Calculated properties

Within AM05, delta-TiH2 (Fm-3m) is found to have an E_form of -0.52 eV/atom. Experimentally, it has a formation enthalpy of -144.4 kJ/mol (powder, experimental value quoted from a compilation).

Within revPBE, YAG (Y3Al5O12) (Ia-3d) is found to have an E_form of -3.08 eV/atom. When it is measured, the formation enthalpy is -7177 kJ/mol (298 K, calorimetry).

MnSiO3 clinopyroxene was studied in BEEF-vdW, where its E_form equals -2.30 eV/atom. In the lab, MnSiO3 (rhodonite, P-1) shows a formation enthalpy of -1319 kJ/mol (298.15 K).

rhombohedral B4C was studied in DFT (PBE), where its E_form equals -0.03 eV/atom. In experiments on B4C (R-3m), the formation enthalpy is -71.1 kJ/mol, or -0.147 eV/atom (298.15 K).